Calculated properties

HSE06 gives ordered In0.5Ga0.5P0.5Sb0.5 [P2221] a theoretical bandgap of 0.5 eV. DD-r2SCANH gives Al2NbVO8 [Pmma] (2 + 2 superlattice) a theoretical bandgap of 5.6 eV. HSE06 gives MoP [P63/mmc] a theoretical bandgap of 0.0 eV. Experiment gives MoP (P-6m2) a band gap of 0 eV (a metal, no gap). HSE06 gives NdYGa4Sb2 [P4/mmm] (superlattice, 1/1 stacking) a theoretical bandgap of 0.0 eV. LDA gives CsGeClBr2 [P4mm] a theoretical bandgap of 0.5 eV. PBEsol+DMFT predicts that Pd2S [P63/mmc] has a theoretical bandgap of 0.0 eV. sX-LDA gives tetragonal scheelite BiVO4 [I41/a] a theoretical bandgap of 3.2 eV. PBEsol gives PdPtNi6 [P-3m1] (superlattice, 2/2 stacking) a theoretical bandgap of 0.0 eV.